- Si₄AsN₃O₂ in Cc, No. 9, P1-ordered, unlike-pair fraction 31%: HSE12 (remark: doubtful: it includes the strain energy of another functional's geometry) energy difference ΔE with respect to the P1 arrangement having 54% dissimilar-atom pairs -62.07 meV atom⁻¹
- BaSnO₃ in R3̄m, No. 166: r2SCAN elastic stiffness constant C33 240.0 GPa, elastic stiffness constant C44 21.56 GPa, Poisson's ratio νH in the Hill approximation 0.328, longitudinal wave velocity of the polycrystalline aggregate 4.949 km s⁻¹, transverse elastic wave velocity in the polycrystal 2.506 km s⁻¹, elastic-constant Debye temperature TD 335.9 K; vs experiment: BaSnO3 (Pm-3m): longitudinal speed of sound 6.37 km/s (at 95% of full density, at room temperature, by ultrasonic pulse-echo, on a polycrystal), transverse speed of sound 3.814 km/s (polycrystal, 95% dense, ultrasonic pulse-echo); BaSnO3 (cubic, Pm-3m): Poisson's ratio 0.22 (ceramic, 298 K, about 95% dense, derived from measured E and G), Debye temperature 497 K (single crystal, calorimetric)
- InGa₂BP₄ in Imm2, No. 44: HSE06 calculated VBM–CBM gap 1.19 eV
- Ta₂WN₃ in P6̄, No. 174: PET-OMat-S (machine-learned potential) bulk modulus B 322 GPa
- TeAsCl in C2/m, No. 12: PET-OMat-S+D3(BJ) (machine-learned potential) (remark: without LO-TO splitting) top zone-centre optical mode 225 1/cm
- C₂₈H₁₂F₄N₄O₂S₂ in P1̄, No. 2, at 2 GPa: r2SCAN+D3(BJ)-ATM cell volume per atom 9.9 Å^3/atom; vs experiment: C28H12F4N4O2S2 (P-1) at ambient pressure: volume 11.58 Å³/atom (298 K, diffraction)
- CaPtPd₂ in P4/mmm, No. 123: PBEsol bulk modulus B 135 GPa
- LaAgAuGa2 in P4/nmm: PBEsol cell volume per atom 20.4 Å^3/atom